[rigid-ion Morse (force field)] cubic perovskite CaSnO3 (Pm-3m), at 1.5 GPa: mean atomic volume = 12.8 Å^3/atom [measured: CaSnO3 (Pm-3m) at ambient pressure: volume 10.97 Å³/atom (diffraction)]
[PET-OMat-S (machine-learned potential)] 3C-SiC (F-43m), -3% biaxial strain in the (110) plane: mean atomic volume = 10.0 Å^3/atom [measured: unstrained SiC (F-43m): volume 10.35 Å³/atom (diffraction)]
[GGA-PBEsol] HgCd7S6Te2 (P3m1): mean atomic volume = 27.1 Å^3/atom
[SevenNet-l3i5 (machine-learned potential)] NbW2TiSi4 (Pmm2, no. 25): mean atomic volume = 15.0 Å^3/atom
[CHGNet 0.3.0 (machine-learned potential)] Pt2LaSi2 (P4/nmm, no. 129): mean atomic volume = 18.5 Å^3/atom
[GGA-PBE] Rb2GeS3 (C2/m, no. 12), +1% biaxial strain in the (100) plane: mean atomic volume = 32.8 Å^3/atom [measured: unstrained Rb2GeS3 (C2/m): volume 30.40 Å³/atom (296 K, diffraction)]
[LDA] bulk Janus 3R-MoSSe: mean atomic volume = 18.0 Å^3/atom
[LDA] NiCoRuSi6 (P3m1, no. 156), +0.75% biaxial strain in the (0001) plane: mean atomic volume = 13.2 Å^3/atom